First-principles data

compound; symmetry; case; method; remark; highest Γ-point phonon frequency [cm^-1]; observed
Cd4Bi; P-3m1, No. 164; -; hybrid DFT (HSE06); without LO-TO splitting; 128; -
KTlH2Br4; I422, No. 97; at the lattice parameters of KTlH2Cl4; DFT (PBEsol); without LO-TO splitting; 1098; -
HgZn5Se6; P3m1, No. 156; -; DFT (r2SCAN); without LO-TO splitting; 241; -
Cr2MoVN4; P3m1; -; DFT (r2SCAN); without LO-TO splitting; 634; -
NbP; Cmcm; -; DFT (r2SCAN); without LO-TO splitting; 403; NbP (non-centrosymmetric body-centred tetragonal (NbAs type), I41md): highest zone-centre phonon = 389.2 cm⁻¹ (single crystal, 300 K, polarized micro-Raman)
Ga5PAs2Sb2; R3m, No. 160; -; PET-MAD-S 1.6 (machine-learned potential); without LO-TO splitting; 349; -
FePtNi10; C2/m, No. 12; -1.6% uniaxial strain parallel to [010]; SevenNet-0 (machine-learned potential); without LO-TO splitting; 297; -
MgTe; R-3m; +1% uniaxial strain along [11-20]; rVV10; without LO-TO splitting; 244; -
ordered InAs0.75Sb0.25; R3m, No. 160; -; PET-OMat-S (machine-learned potential); without LO-TO splitting; 202; -
layered lithium cobalt dioxide; -; +3.6% uniaxial strain parallel to [1-100]; DFT (PBEsol); without LO-TO splitting; 575; unstrained LiCoO2 (rhombohedral layered, R-3m): highest zone-centre phonon = 595 cm⁻¹ (Raman spectroscopy)
CeFeGe3; I4mm, No. 107; -; CHGNet 0.3.0 (machine-learned potential); without LO-TO splitting; 248; -
Cu5Ag3; Amm2; -; DFT (r2SCAN); without LO-TO splitting; 221; -
Cu10CoNi; I4/mmm, No. 139; -; DFT (r2SCAN); without LO-TO splitting; 262; -
GeBi2Te4; R-3m, No. 166; -1.5% uniaxial strain parallel to [1-100]; rVV10; without LO-TO splitting; 141; unstrained GeBi2Te4 (R-3m): highest zone-centre phonon = 152 cm⁻¹ (single crystal, 300 K, Raman scattering)
Cd3SnSe4; I-42m; on the lattice of Cd3ZnSe4; DFT (LDA); without LO-TO splitting; 238; -
Hf3Te2; I4/mmm; +3% uniaxial strain along [100]; rVV10; without LO-TO splitting; 165; -